Computed values

Pt₅La (P6/mmm, #191) by MACE-MPA-0 (machine-learned potential) -> volume 19.1 Å³ per atom [measured: volume = 18.42 Å³/atom (diffraction)]
AlB2N3 (R32) by rVV10 -> volume 10.5 Å³ per atom
Hg₂SSe (Cm, #8), +2.4% biaxial strain in the (010) plane by DFT-PBEsol -> volume 27.7 Å³ per atom
VTaSe₅ (Pm, #6), +1% biaxial strain in the (001) plane by PBE+D3(BJ) -> volume 28.0 Å³ per atom
CaNi2B2 (Fddd) by DFT-PBE -> volume 12.6 Å³ per atom
Zn₂SSe (P3m1, #156), +1.5% biaxial strain in the (0001) plane by PET-OMat-S (machine-learned potential) -> volume 22.4 Å³ per atom
PdZnCr4O8 (F-43m) by PBE+U -> volume 11.3 Å³ per atom
Al₂ZnNiBe₂ (Pm, #6), at 12 GPa by DFT-PBE -> volume 11.9 Å³ per atom